Computed values

Calculations on orthorhombic VNb2TaO8 (vanadium niobium tantalum oxide) (space group Cmm2, No. 35) (biaxial ε_∥ = -1.5%, (001) plane) with HSE06 hybrid DFT yield a largest spin moment on one atom of 2.462 μB.
With DFT (PBEsol), we obtain for 1T-Li2MnO2 (under uniaxial strain of +1.5% in the [0001] direction, other dimensions fixed) a largest spin moment on one atom of 4.421 μB, an energy relative to the unstrained cell of 0.822 meV/atom and a uniaxial stress, positive in tension of 2.530 GPa.
With DFT-LDA, we obtain for cubic Mg3NiO4 (magnesium nickel oxide) (space group Pm-3m, No. 221) a largest spin moment on one atom of 1.141 μB.
Calculations on cubic Mn-Ga compound MnGa4 (space group Im-3m, No. 229) with DFT-LDA yield a largest spin moment on one atom of 0.860 μB. When it is measured, the ordered moment is 0.8 μB (for Mn, at 1.5 K, by neutron powder diffraction, on a polycrystal).
With r2SCAN meta-GGA, we obtain for orthorhombic Li2CoC2O6 (space group Fdd2, No. 43) a largest spin moment on one atom of 2.680 μB.
With DFT (PBE), we obtain for Mg3Fe2Ga (space group Fd-3m) a largest spin moment on one atom of 2.310 μB.
With r2SCAN meta-GGA, we obtain for orthorhombic KMnTa2O7 (potassium manganese tantalum oxide) (space group Pmc21, No. 26) a largest spin moment on one atom of 3.900 μB.
With PBEsol+U, we obtain for tetragonal CrVO4 (chromium vanadium oxide) (space group P-421m, No. 113) (biaxial ε_∥ = -2.4%, (100) plane) a largest spin moment on one atom of 2.760 μB. Experiment gives unstrained CrVO4 (Cmcm) an ordered moment of 2.1 μB (powder, for Cr, 4.2 K, low-resolution neutron diffraction).